Formula & Symmetry & System & experiment & Theory & Remark & Result \\
\hline
Pd$_{12}$Sc$_{3}$Sb & P4/mmm, #123 & neutral Sc-site vacancy (site 2 of 2), relative to the pure elements, supercell of 32 atoms & - & r²SCAN & - & formation energy 5.04 eV \\
Ga$_{9}$Ir$_{2}$Ba & P6/mmm, #191 & Ru replacing Ir, 1/4 substitution & - & HSE06 & - & density of electronic states g(E) within roughly 0.4 eV on either side of the Fermi level 0.153 states/eV per atom \\
CoSeBr & Pmmn & sheet, 1 layer & - & r2SCAN+rVV10 & - & calculated electronic band gap 0.00 eV \\
barium hafnium sulfide & R$\bar{3}$c, #167 & - & - & HSEsol & - & calculated electronic band gap 1.88 eV \\
CrMn$_{4}$O$_{8}$ & C2/m, #12 & Co replacing Mn (site 2 of 3), 1/8 substitution & - & GGA-PBEsol & not the ground state & ΔE$_{sub}$ 1.35 eV \\
SnAuScS$_{2}$Se & Cmcm, #63 & (010) facet, slab thickness = 21.0 Å & - & r2SCAN+SOC & doubtful: it includes the strain energy of another functional's geometry & surface energy σ 0.26 J/m2 \\
V2TiMoO8 & Immm & - & - & HSE06 & doubtful: it includes the strain energy of another functional's geometry & ΔE$_{f}$ -2.53 eV per atom \\
Hf$_{3}$N & R$\bar{3}$c, #167 & (11$\bar{2}$0) facet, slab thickness = 11.0 Å & - & HSE06 & - & calculated electronic band gap 0.00 eV \\
Sn$_{3}$Pd$_{2}$Sr$_{3}$ & C2/m, #12 & - & - & GGA-PBEsol & - & volume per atom 27.2 Å3/atom \\
AuPd$_{2}$Mn & P4/mmm, #123 & - & - & r²SCAN & - & ΔE$_{f}$ -0.42 eV per atom \\
GaRuY & P$\bar{6}$m2, #187 & neutral Ru-site vacancy, relative to the pure elements, supercell of 36 atoms & - & rev-vdW-DF2 & doubtful: it includes the strain energy of another functional's geometry & formation energy 0.90 eV \\
BiSb3Te3 & C2/m & Cl substituting for Te (next to 3 Bi and 3 Sb), 1 in 18 & - & HSE06+D3(BJ) & - & calculated HOMO-LUMO gap 0.000 eV \\
SnAlMn$_{4}$C$_{2}$ & P$\bar{6}$m2, #187 & neutral C-site vacancy, relative to the pure elements, supercell of 32 atoms & - & SevenNet-l3i5 (machine-learned potential) & not the ground state; doubtful: it relaxed to a cell whose proportions differ from the given one's by over 8% & formation energy 0.42 eV \\
Ni$_{2}$ZrMg & - & (110)-cut slab, ~9 Å thick, outermost Mg replaced by In & - & GGA-PBEsol & - & average nearest-neighbour interatomic distance 2.578 Å; height difference Δz between the highest and lowest atoms 6.790 Å; distance from a substituted site to the nearest host atom in the film 2.702 Å \\
ordered Mg$_{0.25}$Zn$_{0.75}$O & Cmcm, #63 & - & - & r2SCAN+rVV10 & - & ΔE$_{f}$ -1.94 eV per atom \\
MgCdZn8Te10 & P1 & neutral Te vacancy (site 6 of 10), 40-atom cell & - & AK13 & - & calculated largest gap near E$_{F}$ 2.224 eV; calculated HOMO-LUMO gap 2.224 eV \\
GaBN$_{2}$ & Amm2, #38 & - & - & vdW-DF3-opt2 & doubtful: the cell and its end members may not have kept one structure & ΔE$_{mix}$ vs. P$\bar{6}$m2 BN and P$\bar{6}$m2 GaN 181.9 meV atom⁻¹ \\
Pt$_{4}$LaGe$_{12}$ & Im$\bar{3}$, #204 & neutral H in an interstitial position, 34 atoms per supercell & - & vdW-DF3-opt2 & - & density of electronic states g(E) within roughly 0.4 eV on either side of the Fermi level 0.442 states/eV per atom \\
ytterbium(II) bromide & Pnnm, #58 & - & - & GGA-PBEsol & doubtful: two programs disagree under PBEsol; 4f levels left out & calculated electronic band gap 4.56 eV \\
Co$_{2}$La$_{2}$O$_{5}$ & C2/c, #15 & - & - & HISS & - & calculated electronic band gap 3.14 eV \\
ordered Ta$_{0.5}$Nb$_{0.5}$WMo$_{2}$ & P2/m, #10 & - & - & PET-OMat-S (machine-learned potential) & - & polycrystalline shear modulus in the Voigt-Reuss-Hill approximation 97.46 GPa; aggregate Young's modulus Y (VRH) 258.3 GPa; maximum phonon frequency at Γ (simulation cell) 256.4 1/cm; ΔE$_{mix}$ vs. P2/m TaNb$_{3}$Mo$_{4}$ and P2/m TaW$_{3}$Mo$_{4}$ -13.74 meV atom⁻¹; Voigt-Reuss-Hill Poisson ratio ν$_{VRH}$ 0.325; longitudinal acoustic velocity (polycrystalline average) 5.387 km/s \\
Nb$_{2}$Te & P4/nmm, #129 & neutral Nb on the Te site, 24 atoms per supercell & - & rVV10 & - & density of electronic states g(E) within roughly 0.4 eV on either side of the Fermi level 0.736 states/eV per atom \\
manganese aluminum boride MAB phase & Cmmm, #65 & - & ordered moment 0.71 μB (for Mn, 1.6 K, neutron powder diffraction) & SCAN+rVV10 & - & density of electronic states g(E) within roughly 0.4 eV on either side of the Fermi level 0.376 states/eV per atom; spin polarization near E$_{F}$ 40.16 %; maximum atom-resolved spin moment 0.528 μB \\
Rh$_{3}$Cr$_{2}$ & I4/mmm, #139 & - & - & GGA-PBEsol & - & elastic stiffness constant C$_{33}$ 454.9 GPa; elastic stiffness constant C$_{44}$ 182.2 GPa; Voigt-Reuss-Hill Poisson ratio ν$_{VRH}$ 0.270; longitudinal acoustic velocity (polycrystalline average) 6.742 km/s; transverse acoustic velocity v$_{T}$ in polycrystalline form 3.784 km/s; θ$_{D}$^el 538.1 K \\
B$_{2}$CS & I$\bar{4}$2d, #122 & (110) facet, slab thickness = 8.8 Å & - & r2SCAN+rVV10 & - & electron affinity (EA) 4.16 eV \\
Cr$_{2}$NbSe$_{6}$ & C2/m, #12 & - & - & rev-vdW-DF2 & - & ΔE$_{f}$ -0.59 eV per atom \\
YLuO$_{4}$ & Cm, #8 & (010) facet, slab thickness = 9.1 Å & - & LDA & - & electron affinity (EA) 1.85 eV \\
Ti5Mo & P-1 & (110) surface, 10.5 Å film & - & EAM (force field) & - & surface energy σ 1.61 J/m2 \\
Mo$_{3}$VTa$_{2}$ & P4/mmm, #123 & (101) facet, slab thickness = 9.0 Å & - & r2SCAN+SOC & doubtful: it includes the strain energy of another functional's geometry & surface energy σ 3.24 J/m2 \\
NbTa$_{8}$ & I4/mmm, #139 & (110) facet, slab thickness = 13.9 Å & - & r2SCAN+SOC & - & density of electronic states g(E) within roughly 0.2 eV on either side of the Fermi level 1.313 states/eV per atom \\
BeLiAs & P6$_{3}$mc, #186 & (11$\bar{2}$0) facet, slab thickness = 5.8 Å & - & GGA-PBEsol & - & VBM depth below vacuum 4.48 eV \\
RbNaTlBi & R3m & (11-20) surface, 7.9 Å film & - & GGA-PBEsol & - & VBM depth below vacuum 2.99 eV \\